- manganese (Im-3m, cubic): MEAM (force field) bulk modulus B0 136 GPa [experimental value: Mn (I-43m): bulk modulus = 131 GPa (powder, X-ray diffraction in a diamond anvil cell to 42 GPa)]
- BST50 (P4/mmm, tetragonal): revPBE cell volume per atom 13 A^3/atom
- wurtzite zinc telluride: HSE06@PBE calculated bandgap energy 2.3 eV [experimental value: ZnTe (P63mc): band gap = 2.3 eV (nanostructure, micro-photoluminescence of single nanowires at room temperature)]
- LaYGa2O6 (P4/mmm), at 6 GPa: GGA-PBEsol change in cell volume -2.811 %
- SC16 gallium arsenide, external pressure of 4 GPa: Tersoff (force field) (remark: doubtful: the result may have an error that comes from the set-up or the analysis) cell volume per atom 20 A^3/atom [experimental value: GaAs (F-43m) at ambient pressure: volume = 22.59 Å³/atom (diffraction)]
- TaVSe5 (I4mm, tetragonal), external pressure of 1 GPa: rev-vdW-DF2 cell volume per atom 36 A^3/atom
- PdNi3Ge2Si2 (Pm, monoclinic): MACE-MPA-0 (machine-learned potential) bulk modulus B0 139 GPa
- Ni4TiPbO8 (F-43m, cubic): GGA-PBEsol (remark: not the ground state) Poisson's ratio (Hill) 0.396, polycrystalline longitudinal elastic wave velocity vl 5.765 km s⁻¹, vt (polycrystal) 2.391 km s⁻¹, elastic Debye temperature θD 364.0 K